First-principles data

CdCrO2 (Cmmm) was studied in DFT-PBE, where its density equals 6.364 g/cm³, its mean distance to the closest neighbouring atom equals 2.087 Å, its length of lattice vector a equals 5.754 Å, its unit-cell parameter b equals 11.85 Å, its lattice constant c equals 3.007 Å and its average distance from the Cr site to its 6 nearest neighbors equals 2.195 Å.
the Pt-Al compound PtAl7 (Pmmm, No. 47) was studied in DFT-PBEsol, where its density equals 5.140 g/cm³, its mean distance to the closest neighbouring atom equals 2.730 Å, its length of lattice vector a equals 2.862 Å, its unit-cell parameter b equals 3.905 Å, its lattice constant c equals 11.10 Å and its average distance from the Pt site to its 12 nearest neighbors equals 2.772 Å.
Within DFT (r2SCAN), Zr8Al4CN3 (P-3m1, No. 164) is found to have a density of 5.561 g/cm³, a mean distance to the closest neighbouring atom of 2.452 Å, a length of lattice vector a of 3.267 Å, a lattice constant c of 28.80 Å and an average distance from the Zr site to its 3 nearest neighbors of 2.275 Å.
Within DFT-PBE, tungsten sulfide (WS3) (P6/mmm, No. 191) is found to have a density of 4.145 g/cm³, a mean distance to the closest neighbouring atom of 2.346 Å, a length of lattice vector a of 9.111 Å, a lattice constant c of 4.682 Å and an average distance from the S site to its 2 nearest neighbors of 2.348 Å.
Within DFT-PBE, akimotoite (MgSiO3) (R-3, No. 148) is found to have a density of 3.679 g/cm³, a mean distance to the closest neighbouring atom of 1.830 Å, a length of lattice vector a of 4.783 Å, a lattice constant c of 13.72 Å and an average distance from the Si site to its 3 nearest neighbors of 1.785 Å. In experiments on it, the density is 3.81 g/cm³ (ilmenite) and a = 4.729, c = 13.559 Å (diffraction).
strontium lead titanium oxide (SrPbTi2O6) (P4mm, No. 99) (P4mm ordering, 33% unlike pairs) was studied in DFT-PBEsol, where its density equals 6.725 g/cm³ and its mean distance to the closest neighbouring atom equals 2.048 Å.
Within DFT-PBE, CSiGe (Cm) is found to have a density of 4.319 g/cm³, a mean distance to the closest neighbouring atom of 1.853 Å, a length of lattice vector a of 11.44 Å, a unit-cell parameter b of 3.352 Å, a lattice constant c of 4.999 Å and a conventional unit-cell parameter β of 115.3 degrees.
Within DFT-PBEsol, Mg3PSb (Pmm2, No. 25) is found to have a density of 2.993 g/cm³, a mean distance to the closest neighbouring atom of 2.660 Å, a length of lattice vector a of 4.253 Å, a unit-cell parameter b of 4.595 Å, a lattice constant c of 6.405 Å and an average distance from the Mg site to its first coordination shell of 2.876 Å.
Within DFT-PBE, Hf2CN (Cm, No. 8) is found to have a density of 13.12 g/cm³, a mean distance to the closest neighbouring atom of 2.275 Å, a length of lattice vector a of 10.77 Å, a unit-cell parameter b of 3.250 Å, a lattice constant c of 9.187 Å and a conventional unit-cell parameter β of 115.3 degrees.
Ca2TiSnO6 (Fm-3m) was studied in DFT-PBEsol, where its density equals 4.669 g/cm³, its mean distance to the closest neighbouring atom equals 2.103 Å, its length of lattice vector a equals 7.871 Å and its average distance from the Ca site to its 12 nearest neighbors equals 2.783 Å.
Within DFT-PBE, alpha-Sn (Fd-3m, No. 227) (at 0.5 GPa) is found to have a density of 5.416 g/cm³, a mean distance to the closest neighbouring atom of 2.870 Å and a shortest interatomic distance involving Sn of 2.870 Å. In the lab, Sn (grey tin, Fd-3m) at ambient pressure shows a density of 5.75 g/cm³ (293 K).
Within r²SCAN+D3(BJ), Ta3MoS7Se (P3m1, No. 156) is found to have a density of 6.715 g/cm³, a mean distance to the closest neighbouring atom of 2.461 Å, a length of lattice vector a of 3.302 Å, a lattice constant c of 24.68 Å and an average distance from the Ta site to its 6 nearest neighbors of 2.462 Å.